AlNiMn in P63/mmc, No. 194
functional: r2SCAN+rVV10
N(E) within ~0.2 eV of E_F: 0.434 states/eV per atom
spin polarization near the Fermi level: -7.19 %
largest atomic spin magnetic moment: 3.646 μB

Cd6SSe2Te3 in P3m1
functional: LDA
remark: doubtful: it includes the strain energy of another functional's geometry
E_form: -0.4 eV per atom

SnSi2CGe2 in P3m1, No. 156
functional: rev-vdW-DF2
mean atomic volume: 18 Å³ per atom

Ge2SiC in P-4m2, No. 115, -1% biaxial strain in the (001) plane
functional: GGA-PBEsol
a-axis length: 3.529 Å
lattice parameter c: 5.199 Å
theoretical density: 4.753 g cm⁻³
average nearest-neighbor distance: 2.136 Å
min. Si–1NN distance: 2.324 Å
first-shell Si bond distance (max.): 2.324 Å

Sn3TiS8 in R-3m, No. 166, +1% uniaxial strain along [11-20]
functional: GGA-PBEsol
average transverse strain: -0.237 %

akimotoite (magnesium metasilicate) in R-3, No. 148, +1% uniaxial strain along [0001]
functional: rigid-ion Morse (force field)
mean atomic volume: 9 Å³ per atom
lab value: unstrained MgSiO3 (R-3): volume = 8.75 Å³/atom (diffraction)

Ruddlesden-Popper ZrSr2O4, at 12 GPa
functional: GGA-PBE
mean atomic volume: 15 Å³ per atom

CdNiPd2 in Pmm2, No. 25, spins alternating (001) planes
functional: LDA
mean atomic volume: 14 Å³ per atom

Au3AgC8 in Amm2, No. 38, on the lattice of AgAu3O8
functional: rev-vdW-DF2
average nearest-neighbor distance: 1.708 Å
average C-site bond length (first coordination sphere): 1.762 Å

ordered In0.4Ga0.4Al0.2N in I-4m2, No. 119
functional: r²SCAN
hole effective mass (harmonic mean over directions): 0.327 m₀

α-zirconium
functional: EAM (force field)
remark: without LO-TO splitting
highest-frequency Γ mode without LO–TO splitting: 169 cm⁻¹

KCdSb in P4/nmm, +1% biaxial strain in the (001) plane
functional: WC
mean atomic volume: 32 Å³ per atom